Ni₃PO₄F₃ [R3] by PBE+U → mean atomic volume 14.8 Å3/atom
GeHf₃O₈ [C2] by HSE03 → calculated bandgap 5.78 eV
rutile TiO₂ [P4₂/mnm], -0.75% strain applied along the [001] axis by GFN1-xTB (tight binding) → mean atomic volume 9.2 Å3/atom [experiment: unstrained TiO2 (P42/mnm): volume 10.39 Å³/atom (300 K, diffraction)]
Ga₄P₃Sb [R3m], in the In₄P₃Sb lattice by PET-OMAD-S (machine-learned potential) → lowest ω_opt(Γ) (< 0 if imaginary) 43.04 cm⁻¹
SiC [P3m1], +3% biaxial strain in the (10-10) plane by GGA-PBE → mean atomic volume 11.1 Å3/atom [experiment: unstrained SiC (51-layer polytype, R3m): volume 10.34 Å³/atom (diffraction)]
PtCu₂Al intermetallic [Cmmm] by SevenNet-l3i5 (machine-learned potential) (remark: without LO-TO splitting) → highest-frequency Γ mode without LO–TO splitting 320 cm⁻¹
ZnTlInO4 [R3m] by PBE0 → calculated bandgap 1.84 eV
Ni2SiO4 [Fd-3m] by GGA-PBEsol → heat of formation -1.58 eV atom⁻¹ [experiment: formation enthalpy -1390 kJ/mol (powder, 298.15 K)]
NaTiNBr [R3m], +2% biaxial strain parallel to (112̄0) by GGA-PBEsol → mean atomic volume 16.3 Å3/atom
potassium lanthanum tin oxide KLaSn₂O₆ [I4̄2m], -0.75% biaxial strain parallel to (001) by MACE-MPA-0 (machine-learned potential) → mean atomic volume 13.5 Å3/atom
CsCl-type RuSi [Pm-3m], +3.6% shear strain between [001] and [110] by GGA-PBE → E(ε) − E(0) 2.873 meV atom⁻¹, τ 2.300 GPa
Li₂Pd₃TeO₈ [R3̄m] by GGA-PBE → mean atomic volume 12.4 Å3/atom
yttrium scandium nitride Y₃Sc₅N₈ [Cmm2] by PET-MAD-S 1.6+D3(BJ) (machine-learned potential) → mean atomic volume 12.4 Å3/atom
SrPbTiSnO₆ [P4mm] by HSE → calculated direct band gap 4.095 eV
calcium manganese rhenium selenide Ca₃MnReSe₇ [I4mm] by GGA-PBEsol → a 4.306 Å, length of lattice vector c 31.23 Å, density 5.244 g/cm³, avg. NN distance rNN 2.582 Å
MgHg2Zn3Se6 [P31m] by GGA-PBEsol → calculated direct band gap 0.593 eV
SbGaAlN₃ [Cc] by DFT-LDA (remark: doubtful: it includes the strain energy of another functional's geometry) → heat of formation -0.58 eV atom⁻¹
Ta2TiMoO8 [Imm2] by GGA-PBE → magnetic moment per atom 0.26 μB per atom
aluminum vanadium selenide AlVSe₄, freestanding sheet, in-plane strain: +0.75%, biaxial by GGA-PBEsol → E(ε) − E(0) 1.082 meV atom⁻¹, average in-plane stress (tensile positive) 0.589 N/m
Cd₂Sc₂InGaO₈ [C2/m] by WC → effective mass of electrons 0.25 mₑ
TaWMo intermetallic [Fmm2], -1.5% strain applied along the [100] axis by EAM (force field) → mean atomic volume 16.3 Å3/atom
sodium gallium zirconium oxide NaGaZr₂O₆ [P4/mmm], in the NaInZr₂O₆ lattice by GGA-PBEsol → near-Fermi-level density of states (DOS, window half-width ≈ 0.2 eV) 0.490 states/eV per atom
PdAuAg₆ intermetallic [P4/mmm], -0.8% biaxial strain parallel to (001) by MACE-MPA-0 (machine-learned potential) → mean atomic volume 17.5 Å3/atom
sodium antimonide NaSb [P2₁/c], -1.6% biaxial strain parallel to (100) by GGA-PBEsol → effective mass of electrons 0.24 mₑ